Computed values

With r2SCAN+U, we obtain for rhombohedral Ba₂Cu₃RhF₁₂ (R3̄m) a mean Bader basin volume V_Bader of Ba of 23.6 Å³, a mean Bader basin volume V_Bader of Cu of 13.1 Å³, a mean Bader basin volume V_Bader of Rh of 11.8 Å³ and a mean Bader basin volume V_Bader of F of 13.6 Å³.
With r²SCAN, we obtain for rhombohedral MgGa₁₂Al₇ (R3̄) a width of the hyperbolic region of 0.00 eV and an interband ε2 averaged over 800–2500 nm of 139.
With r2SCAN+U, we obtain for monoclinic Ca₃MnFe₂O₈ (P2₁) a K/G of 2.17, a longitudinal sound velocity of 7.68 km/s, a S-wave velocity VS of 4.11 km/s, an average sound velocity of 4.59 km/s, a θ_Debye of 602 K and a minimum lattice contribution to the thermal conductivity of 1.7 W/mK.
Calculations on Ca2Ni3IrSi4 (P-4m2) with r²SCAN yield a mean Bader basin volume V_Bader of Ca of 12.2 Å³, a mean Bader basin volume V_Bader of Ni of 15.1 Å³, a mean Bader basin volume V_Bader of Ir of 23.8 Å³ and a mean Bader basin volume V_Bader of Si of 14.7 Å³.
Calculations on monoclinic TlMnICl₂ (P2₁/m) with r2SCAN+U+rVV10 yield a conduction-band effective mass at 6° from the c axis of 0.54 m0, an effective electron mass in the b direction of 1.6 m0 and a me* (6° from a*) of 2.4 m0.
With HSE, we obtain for tetragonal Ca₁₁Sb₁₀ (I4/mmm) a theoretical band gap Eg of 0.0 eV.
Calculations on Hf2Ir2BiSb (Pm) with r²SCAN yield a distance to the convex hull of 0.0 meV/atom, an E_coh of 6.17 eV atom⁻¹, a ρ of 13.86 g cm⁻³ and a formation energy per atom including spin-orbit coupling of -0.842 eV atom⁻¹.
Calculations on hexagonal KAs₄O₆At (P6/mmm) with r2SCAN+rVV10 yield a distance to the convex hull of 0.0 meV/atom, a ρ of 4.85 g cm⁻³ and a formation energy per atom including spin-orbit coupling of -1.359 eV atom⁻¹.
With r²SCAN, we obtain for monoclinic RbNpVO₆ (C2) an electron DOS mass mde of 4.9 m0, an electron effective density of states (Nc) at 300 K of 2.7e+20 cm⁻³, a ΔE to next CB (same spin) of 0.22 eV, a separation between Ec↑ and Ec↓ of 0.41 eV, a hole density-of-states effective mass of 27 m0 and a valence-band effective DOS at 300 K of 3.5e+21 cm⁻³.
Calculations on Cr2TiO8 (C2/c) with r2SCAN+rVV10 yield a Cr 3d electron count per atom (filled states) of 3.8, a Cr 3d-band center vs. VBM (occupied states) of -3.52 eV, a Ti 3d electron count per atom (filled states) of 2.0, a Ti 3d-band center vs. VBM (occupied states) of -2.85 eV, an O 2p electron count per atom (filled states) of 4.6 and an O 2p-band center vs. VBM (occupied states) of -2.03 eV.
With r²SCAN, we obtain for tetragonal Pd₉CuAu₂ (P4/mmm) a bulk modulus −V(∂P/∂V) of 176 GPa.
Calculations on monoclinic Pd₅PtSe₁₂ (C2/m) with r2SCAN+rVV10 yield an unscreened plasma frequency of 1.92 eV, a √⟨v_F²⟩ of 3.10 ×10⁵ m/s, an electrical resistivity times electron MFP of 47.0 ×10⁻¹⁶ Ω m², a lowest plasma frequency ωp of 1.83 eV, a max. plasma freq. of 2.02 eV and a best-axis ρλ of 44.4 ×10⁻¹⁶ Ω m².
Calculations on antimony-121 Mössbauer spectra of monoclinic FeSb₃(PO₄)₄ (Pm) with r²SCAN yield an average isomer shift relative to InSb of -8.39 mm/s.
Calculations on orthorhombic CoCrF₅ (Immm) with r2SCAN+U yield an effective hole mass along the crystallographic c axis of 4.3 m0, a hole effective mass along a of 10 m0 and a hole effective mass along the b axis of 21 m0.
As measured, C4H12Mo5N2O16 (C2/c) has a volume of 10.93 Å³/atom (293 K, diffraction). With r2SCAN+U+rVV10, we obtain for C4H12Mo5N2O16 (C2/c) a cell volume per atom of 11 Å³ per atom.
Calculations on tetragonal PtAlTeO₆ (P4₂nm) with r²SCAN yield a Pt 5d projected DOS at the Fermi level (states/eV per Pt atom) of 0.45, an Al 3p projected DOS at the Fermi level (states/eV per Al atom) of 0.041, a Te 5s projected DOS at the Fermi level (states/eV per Te atom) of 0.47, a Te 5p projected DOS at the Fermi level (states/eV per Te atom) of 0.030 and an O 2p projected DOS at the Fermi level (states/eV per O atom) of 0.18.
Calculations on tetragonal Ni₄PdAl₅ (P4/mmm) with r²SCAN yield a Pd-site Vzz of 2.78 ×10²¹ V/m², an EFG asymmetry parameter η at the Pd site of 0.00, a magnitude of e²qQ/h at the Pd site of 44.4 MHz and a maximum palladium nuclear quadrupole resonance (NQR) frequency of 13.3 MHz.
With r²SCAN, we obtain for tetragonal Sr₂AgAu₄Ge₃ (P4̄m2) a Ge 4p electron count per atom (filled states) of 3.3 and an occupied Ge 4p band centre relative to EF of -3.11 eV.
With r²SCAN, we obtain for Ta3Fe (Pm-3n) a dNN(Ta–Ta) of 2.54 Å and a Ta–Fe nearest-neighbor distance of 2.84 Å.
With r²SCAN, we obtain for tetragonal V₂AlSb₃ (P4̄m2) a maximum spin moment within an atomic sphere of 0.48 μ_B, a mean spin-splitting energy over the uppermost 1 eV of the occupied bands of 0.088 eV, an average spin splitting in the lowest 1 eV of unoccupied states of 0.076 eV and an energy of the lowest competing magnetic order relative to the lowest altermagnetic order of 2.5 meV per magnetic atom.
Calculations on rhombohedral Ca₂Pd₃Cu (R3̄m) with r²SCAN yield an ε″ (interband, 3 eV) of 10 and an ε″ (interband, 5 eV) of 5.1.
Calculations on K2Mo2O5(SeO3)2 (Pnma) with r2SCAN shifted to the HSE06 gap yield a static refractive index n(0) of 1.99, an electronic contribution to the dielectric constant of 3.96, an index of refraction at 589 nm of 2.06, a birefringence in the long-wavelength limit of 0.139, a birefringence (λ = 589 nm) of 0.153 and a Vd of 21.
Calculations on tetragonal Ca₂AgAu₇ (P4̄m2) with r²SCAN yield an ε″ (interband, 0.5 eV) of 71, an ε″ (interband, 0.75 eV) of 36, an ε″ (interband, 1 eV) of 20, an ε″ (interband, 1.25 eV) of 16, an ε″ (interband, 1.5 eV) of 15 and an ε″ (interband, 2 eV) of 9.2.
Calculations on monoclinic HgPaI₆ (C2/m) with r2SCAN+rVV10 yield a distance to the convex hull of 67 meV/atom, an E_coh of 2.82 eV atom⁻¹, a ρ of 5.99 g cm⁻³ and a formation energy per atom including spin-orbit coupling of -0.770 eV atom⁻¹.